First-principles data

- In₃P₂As [Imm2]: DFT (LDA) (remark: doubtful: the gap is so narrow that the bands may be inverted) directionally averaged hole effective mass (harmonic mean) 0.055 m_e
- Te [Pm3̄m]: SevenNet-0 (machine-learned potential) Hill shear modulus 6.41 GPa, Young's modulus (Voigt–Reuss–Hill average) 18.41 GPa, E − E(P3221) 0.00 meV per atom, Hill-averaged Poisson ratio 0.437, longitudinal sound speed in the polycrystalline material 2.983 km s⁻¹, transverse wave speed cT in a polycrystalline solid 0.995 km s⁻¹ [experimental value: Te (P3121): shear modulus = 16.7 GPa (polycrystal, 298 K), Young's modulus = 41.369 GPa, longitudinal speed of sound = 2610 m/s; Te (P3221): transverse speed of sound = 1.41 km/s (polycrystal, 98% dense, ultrasonic pulse-echo); Te (hexagonal, P3121): Poisson's ratio = 0.33]
- PbI4 [P-43m]: r2SCAN+D3(BJ) density 5.289 g cm⁻³, average nearest-neighbor distance ⟨dNN⟩ 2.799 Å, a 6.077 Å, average nearest-neighbor distance at the 4-coordinate Pb site 2.799 Å
- TiSi2C2Sn [P3m1]: vdW-DF (remark: doubtful) spin polarization near the Fermi level 30.23 %
- ordered CdS₀.₅Se₀.₂₅Te₀.₂₅ [P3m1], P3m1 ordered phase, 10% dissimilar pairs: Stillinger-Weber (force field) volume 27.6 A^3/atom
- YBiSbO4Br [I4/mmm], -0.75% biaxial strain in the (001) plane: DFT-PBEsol (remark: without LO-TO splitting) highest phonon wavenumber at q = 0 (without LO–TO splitting) 574 cm-1
- Al₂O₃ [R3m]: GLLB-SC me* 0.42 m_e
- ordered GaSe₀.₂₅S₀.₇₅ [P3m1]: DFT (r2SCAN) me* 0.54 m_e
- FeCo [R-3m]: PW91 N(E) within ~0.2 eV of EF 1.228 states/eV per atom, ⟨vF⟩ 2.754 10⁵ m/s, spin polarization near the Fermi level -32.48 %, maximum local spin moment 2.409 Bohr magnetons [experimental value: Fe0.5Co0.5 (B2, Pm-3m): ordered moment = 3 μB (for Fe, ordered alloy, approximate value, polarised neutron diffraction)]
- Ta₅VC₃N₃ [Imm2]: DFT-PBE calculated energy band gap 0.00 eV
- AgMoP₂Se₆ [C2]: DFT-PBEsol (remark: doubtful: it includes the strain energy of another functional's geometry) formation energy -0.11 eV/atom
- Fe3Co2Ni7 [Pmm2], +2.4% biaxial strain in the (001) plane: DFT-PBEsol a 3.562 Å, unit cell dimension b 3.575 Å, lattice constant c 10.17 Å, density 8.931 g cm⁻³, average nearest-neighbor distance ⟨dNN⟩ 2.449 Å, shortest Fe–neighbor distance in the first coordination shell 2.435 Å
- La₂GeBr₂ [R3̄m], with the lattice vectors of La₂GeI₂: rev-vdW-DF2 (remark: doubtful) directionally averaged hole effective mass (harmonic mean) 0.957 m_e
- Fe₃Ge [Pm3̄m]: DFT (r2SCAN) magnetic moment 1.96 μ_B/atom [experimental value: saturation moment per atom = 1.65 μB (cubic)]
- HfW₃C₂ [P6₃/mmc], (0001)-plane biaxial strain: +1%: DFT (LDA) N(E) within ~0.4 eV of EF 0.754 states/eV per atom
- Sr2HfTiO6 [I4/m], +0.75% biaxial strain in the (001) plane: DFT-PBE perpendicular strain ε⊥ along the (001) normal -0.447 %
- α-Fe₂O₃, (0001)-plane biaxial strain: +4.5%: MACE-MPA-0 (machine-learned potential) volume 11.3 A^3/atom [experimental value: unstrained Fe2O3 (R-3c): volume = 10.06 Å³/atom (diffraction)]
- CdTiO3 [Imma]: PBE0 calculated minimum direct band gap 4.217 eV [experimental value: CdTiO3 (Pnma): band gap = 2.8 eV (powder, diffuse reflectance)]
- Sn₃CGe₂ [I4̄m2], +1.5% strain applied along the [110] axis: DFT-PBEsol volume 23.9 A^3/atom
- FeGeSi [Ima2], spins alternating (001) planes: DFT-PBEsol volume 12.9 A^3/atom
- ZrSn₄S₁₀ [P3̄m1]: PBE+D3(BJ) me* 0.59 m_e
- Td-WTe₂, -1% strain applied along the [010] axis: PBE+D3(BJ) a 3.490 Å, unit cell dimension b 6.200 Å, lattice constant c 13.69 Å, density 9.841 g cm⁻³, average nearest-neighbor distance ⟨dNN⟩ 2.745 Å, shortest W–neighbor distance in the first coordination shell 2.715 Å [experimental value: WTe2 (orthorhombic Td, Pmn21): a = 3.496, b = 6.282, c = 14.073 Å (earlier experimental lattice parameter, on the paper's own axes); unstrained WTe2 (Pmn21): density = 9.43 g/cm³]
- TiO₂-II, (001)-plane biaxial strain: -1%: PET-OMAD-S (machine-learned potential) volume 10.0 A^3/atom [experimental value: unstrained TiO2 (P42/mnm): volume = 10.40 Å³/atom (diffraction)]
- GeSiAs2O [Cc], -1.2% biaxial strain in the (100) plane: DFT (LDA) calculated minimum direct band gap 0.875 eV